{"formula": "HfMn6Co6", "sg": "Immm", "xc": "r2SCAN with spin–orbit coupling", "MAE density [MJ/m³]": 0.29, "magnetocrystalline anisotropy energy [meV per magnetic atom]": 0.026, "magnetic anisotropy field HK [T]": 0.35, "magnetic hardness parameter": 0.29, "theoretical (BH)_max [kJ/m³]": 481}
{"formula": "VF3", "sg": "#15", "xc": "r2SCAN+U", "Nc at 300 K [cm⁻³]": 9.6e+20}
{"formula": "ZrAgAu2", "sg": "#59", "xc": "r²SCAN", "main component Vzz of the EFG tensor at Au [×10²¹ V/m²]": 7.00, "η of the EFG at Au": 0.30, "abs(CQ) for Au [MHz]": 92.5, "highest nuclear quadrupole resonance frequency of gold [MHz]": 47.0}
{"formula": "HfIrZn11", "sg": "#12", "xc": "r²SCAN", "main component Vzz of the EFG tensor at Hf [×10²¹ V/m²]": -9.14, "η of the EFG at Hf": 0.71, "abs(CQ) for Hf [MHz]": 745, "highest nuclear quadrupole resonance frequency of hafnium [MHz]": 151, "main component Vzz of the EFG tensor at Ir [×10²¹ V/m²]": -4.22, "η of the EFG at Ir": 0.99}
{"formula": "ZrV2Fe9", "sg": "#166", "xc": "r2SCAN with spin–orbit coupling", "MAE density [MJ/m³]": -0.091, "magnetocrystalline anisotropy energy [meV per magnetic atom]": -0.0083}
{"formula": "NbV2S6", "sg": "#12", "xc": "r2SCAN with spin–orbit coupling", "MAE density [MJ/m³]": 0.0065, "magnetocrystalline anisotropy energy [meV per magnetic atom]": 0.0035}
{"formula": "NbV3O8", "sg": "Cm", "xc": "r2SCAN+U", "RMS atomic displacement (Nb, a axis, 298 K) [angstrom]": 0.060, "b-axis RMS displacement of Nb at 298 K [angstrom]": 0.056, "Nb c-axis RMS displacement at 298 K [angstrom]": 0.060, "RMS atomic displacement (V, a axis, 298 K) [angstrom]": 0.064, "b-axis RMS displacement of V at 298 K [angstrom]": 0.064, "V c-axis RMS displacement at 298 K [angstrom]": 0.066}
{"formula": "PbSe(110) [Fm-3m]/ZrO2(110) [Pca21] heterostructure", "xc": "r2SCAN+rVV10 with HSE06 band edges", "remark": "this method missed its lab check", "conduction band lineup (PbSe measured from ZrO2) [eV]": -2.33}
{"formula": "Au3ScO6", "sg": "#2", "case": "native Au interstitial, in equilibrium with the phases into which the crystal would decompose", "xc": "r2SCAN with HSE06 band edges", "remark": "further charges may be stable", "formation energy in the +3 charge state with the Fermi level at the valence band maximum [eV]": 1.07}
{"formula": "Cu2ZnGeSe2S2", "sg": "#42", "xc": "r²SCAN", "RMS atomic displacement (Cu, a axis, 298 K) [angstrom]": 0.129, "b-axis RMS displacement of Cu at 298 K [angstrom]": 0.117, "Cu c-axis RMS displacement at 298 K [angstrom]": 0.122, "RMS atomic displacement (Zn, a axis, 298 K) [angstrom]": 0.109, "b-axis RMS displacement of Zn at 298 K [angstrom]": 0.108, "Zn c-axis RMS displacement at 298 K [angstrom]": 0.112}
{"formula": "K3Cu2Cl6", "sg": "#71", "xc": "r²SCAN", "paramagnetic Curie temperature θp [K]": -16, "magnon energy bandwidth [meV]": 193}
{"formula": "CdSi0.9Sn0.1As2", "sg": "#122", "case": "randomly substituted solid solution", "xc": "HSE06", "calculated band gap with SOC [eV]": 1.31}
{"formula": "Cd2Re2O7", "sg": "Fd-3m", "xc": "optB86b-vdW", "volume per atom [Å³/atom]": 12.4, "experiment": "volume 12.13 Å³/atom (diffraction)"}
{"formula": "AuP2O6", "sg": "#15", "case": "Au-197 Mossbauer data", "xc": "r²SCAN", "quadrupole splitting (QS) at the Au site [mm/s]": 1.57, "main component Vzz of the EFG tensor at Au [×10²¹ V/m²]": 14.7, "η of the EFG at Au": 0.10}
{"formula": "Ba(OH)Br·2H2O", "sg": "P4/nmm", "case": "holes", "xc": "HSE06 with spin–orbit coupling", "maximum S²σ/τ at 300 K [×10¹⁰ W/(m K² s)]": 8.8, "maximum S²σ/τ at 600 K [×10¹⁰ W/(m K² s)]": 16, "maximum S²σ/τ at 900 K [×10¹⁰ W/(m K² s)]": 18}
{"formula": "Rb3V2Cl9", "sg": "P63/mmc", "xc": "r2SCAN with spin–orbit coupling", "MAE density [MJ/m³]": -0.14, "magnetocrystalline anisotropy energy [meV per magnetic atom]": -0.16}
{"formula": "Bi3InO7", "sg": "C2221", "xc": "r2SCAN with spin–orbit coupling", "remark": "The undoped crystal's own electrons and holes change the coefficient by 10 μV/K or more up to 10¹⁹ per cm³ at 300 K, up to 10²⁰ at 600 K and up to 10²¹ at 900 K, and the second set's often at heavier doping and lower temperature too. Those values hang on the gap, and on giving electrons and holes the same relaxation time. r2SCAN usually makes a gap too narrow. HSE06 gives these bands a gap of 0.39 eV", "intrinsic Scc(300 K) [uV/K]": 64, "intrinsic Scc(600 K) [uV/K]": 112}
{"formula": "RhBr3", "sg": "#12", "case": "holes in the valence band", "xc": "HSE06 with spin–orbit coupling", "thermopower at 900 K for a doping level of 1e+18 cm⁻³ [uV/K]": 801, "thermopower at 900 K for a doping level of 1e+19 cm⁻³ [uV/K]": 603, "thermopower at 900 K for a doping level of 1e+20 cm⁻³ [uV/K]": 405, "thermopower at 900 K for a doping level of 1e+21 cm⁻³ [uV/K]": 207}
{"formula": "Cu2CdSnSe3S", "sg": "Cm", "case": "Sb on Sn's site", "xc": "HSE06", "(+/0) level relative to the valence band maximum [eV]": 0.55, "(+/0) level's depth below the conduction band minimum [eV]": 0.18}
{"formula": "Ba2ZrTaS6", "sg": "P21/c", "xc": "r2SCAN with spin–orbit coupling", "remark": "The undoped crystal's own electrons and holes change the coefficient by 10 μV/K or more up to 10²¹ per cm³ at 300 K, up to 10²¹ at 600 K and up to 10²¹ at 900 K, and the second set's often at heavier doping and lower temperature too. Those values, of which some even have their sign reversed, hang on the overlap, and on giving electrons and holes the same relaxation time. r2SCAN can close a real gap. HSE06 gives these bands no gap", "intrinsic S at T = 300 K (DOS scattering model) [uV/K]": -3, "intrinsic S at T = 600 K (DOS scattering model) [uV/K]": -6, "intrinsic S at T = 900 K (DOS scattering model) [uV/K]": -9}
{"formula": "Ba3SrAu4", "sg": "#229", "xc": "r²SCAN", "main component Vzz of the EFG tensor at Au [×10²¹ V/m²]": -8.56}
{"formula": "Co7Ni9", "sg": "#221", "xc": "r²SCAN", "cobalt 3d density of states at the Fermi energy per eV per cobalt atom": 0.96, "nickel 3d density of states at the Fermi energy per eV per nickel atom": 0.85}
{"formula": "BaAs2O6", "sg": "#15", "case": "W on the As site, site 4e at 0 0.69 0.25", "xc": "r2SCAN with HSE06 band edges", "(+/-) level relative to the valence band maximum [eV]": 3.28, "(+/-) level's depth below the conduction band minimum [eV]": 1.72}
{"formula": "Cs3BiF7", "sg": "#8", "xc": "r²SCAN", "ΔE_hull [meV atom⁻¹]": 42, "cohesive energy (E_coh) [eV/atom]": 3.63, "ρ [g cm⁻³]": 4.81, "formation energy E_f calculated with spin–orbit coupling (SOC) [eV/atom]": -2.630}
{"formula": "CsMn(CN)3", "sg": "Fm-3m", "xc": "r²SCAN", "mean Bader basin volume V_Bader of Cs [Å^3]": 36.6, "mean Bader basin volume V_Bader of Mn [Å^3]": 7.6, "mean Bader basin volume V_Bader of C [Å^3]": 10.4, "mean Bader basin volume V_Bader of N [Å^3]": 17.2}
{"formula": "SrTiSiO5", "sg": "#15", "case": "Al on the Ti site, in the growth that favours it most", "xc": "r2SCAN with HSE06 band edges", "energy of defect formation with the Fermi level at the gap centre [eV]": 0.65}
{"formula": "SrAu4As2", "sg": "P42/mnm", "xc": "r²SCAN", "main component Vzz of the EFG tensor at Au [×10²¹ V/m²]": -8.58, "η of the EFG at Au": 0.45}
{"formula": "MgTaMn4", "sg": "F-43m", "xc": "r²SCAN", "paramagnetic Curie temperature θp [K]": -1430}
{"formula": "Sc4CoIr2Zn", "sg": "R-3m", "case": "193Ir Mössbauer spectrum", "xc": "r²SCAN", "quadrupole splitting (QS) at the Ir site [mm/s]": -0.26, "main component Vzz of the EFG tensor at Ir [×10²¹ V/m²]": -1.68, "η of the EFG at Ir": 0.00}
{"formula": "Ca8Pd2Au", "sg": "#8", "case": "Au-197 Mossbauer data", "xc": "r²SCAN", "quadrupole splitting (QS) at the Au site [mm/s]": -0.80, "main component Vzz of the EFG tensor at Au [×10²¹ V/m²]": -7.20, "η of the EFG at Au": 0.56}
{"formula": "VRh3Al2", "sg": "P4/mmm", "xc": "r2SCAN with spin–orbit coupling", "MAE density [MJ/m³]": 0.16, "magnetocrystalline anisotropy energy [meV per magnetic atom]": 0.078}
{"formula": "4H-Ge", "case": "native Ge interstitial", "xc": "HSE06", "remark": "further charges may be stable", "(2+/0) level relative to the valence band maximum [eV]": 0.03, "(2+/0) level's depth below the conduction band minimum [eV]": 0.54}